Calculated properties

Zr₂Ga₃ (Cmcm, No. 63) by PBEsol -> calculated bandgap 0.00 eV
Bi₂S₃ (P31c, No. 159) by r2SCAN -> atomic volume 26.7 Å³ per atom [experiment: Bi2S3 (Pnma): volume 25.35 Å³/atom (diffraction)]
Cs₄Sn₂Cl₄IBr₃ (Amm2, No. 38) by MACE-MPA-0 (machine-learned potential) -> atomic volume 42.6 Å³ per atom
MgC₂ (P4₂/mnm, No. 136), (001) plane strained biaxially by +0.8% by r2SCAN -> atomic volume 12.8 Å³ per atom
CuAg₂VS₃Se (Cm, No. 8) by r2SCAN -> Debye temperature from elastic constants 200.5 K
CsRbK2Pt2Te4 (C2), +1% biaxial strain in the (010) plane, other dimensions held by DD-r2SCANH+SOC -> calculated bandgap 1.92 eV
CI₂Se₄ (Pna2₁, No. 33), at p = 4 GPa by LDA -> harmonic average of the effective mass of holes over crystal directions 1.650 m0
MgAl2Se2S2 (C2) by r2SCAN -> unit-cell parameter a 12.73 Å, lattice parameter b 5.283 Å, unit cell dimension c 5.338 Å, ρ 3.035 g/cm^3, average nearest-neighbor distance 2.333 Å, lattice angle β of the conventional cell 113.8 degrees
ZnCd3TeSe3 (R3m) by HSE06 -> calculated lowest direct band-gap energy E_dir 1.481 eV, harmonic average of the effective mass of holes over crystal directions 0.270 m0
GaAlSe₂ (I4/mcm, No. 140), (001) plane strained biaxially by +0.5% by HSE06 -> unit-cell parameter a 7.854 Å, unit cell dimension c 6.198 Å, ρ 4.424 g/cm^3, average nearest-neighbor distance 2.577 Å, shortest Al nearest-neighbour distance 2.402 Å, longest Al–neighbour distance in the first coordination sphere 2.402 Å
PtNO₂F₆ (Cmmm, No. 65), uniaxially strained by +1.6% along [010] by rev-vdW-DF2 -> net magnetization 0.10 μB per atom
PtMn (P4/mmm), +0.75% uniaxial strain along [100] by HSE06 -> calculated bandgap 0.00 eV [experiment: unstrained PtMn (P4/mmm): band gap 0 eV (metallic, no gap)]